crystal  symmetry  case  theory  remark  result  measured
ScLiSn  F-43m  Cd_{Li}, on 1 of 8 sublattice sites  PBE  -  electronic density of states near the Fermi level (within about 0.4 eV) 0.276 states/eV per atom  -
ScHf3  -  thin film exposing the (0001) face, thickness ~10 Å, Zr replacing the outermost Hf atoms  PBEsol  -  electronic density of states near the Fermi level (within about 0.2 eV) 1.273 states/eV per atom  -
Cs2YAgF6  Fm-3m  -  rev-vdW-DF2  -  calculated band gap E_g 3.15 eV  -
GdB12  Fm-3m  -  SevenNet-0 (machine-learned potential)  -  enthalpy of formation -0.29 eV/atom  -
MnCu2  P-3m1  (0001) surface, 12.5 Å film  LDA  doubtful  E_surf 2.09 J m-2  -
rhombohedral BiFeO3  R3c  -  PET-OMat-S (machine-learned potential)  not the ground state  atomic volume 12.9 Å^3/atom  volume 12.47 Å³/atom (295 K, diffraction)
Sn2GeSTe2  P3m1  Bi_{Ge}, on 1 of 4 sublattice sites  PBE  -  lattice parameter a 4.317 Å; cell length c 11.05 Å; mean distance between the dopant and its 6 nearest neighbours 3.064 Å; relative variation of the volume per atom 2.401 %  -
WGeSi (110) surface  I4mm  11.6 Å thick layer  PBE  -  E_surf 1.96 J m-2  -
GeSi4C  Cm  -  PET-MAD-S 1.6 (machine-learned potential)  -  Hill shear modulus 72.08 GPa; Young's modulus (Voigt–Reuss–Hill average) 177.2 GPa  -
MgZn3O4  R3m  neutral Zn vacancy (site 3 of 3), 32-atom cell, from the pure elements  optB88-vdW  doubtful: it includes the strain energy of another functional's geometry  formation energy 6.04 eV  -
ordered In0.5Ga0.5Se  R3m  two-dimensional structure, 3-layer stack  HSE06@PBE  doubtful  ionization potential (IP) 5.95 eV  -
Ru3Pt (100) surface  Imm2  8.1 Å thick layer  LDA  -  workfunction 4.92 eV  -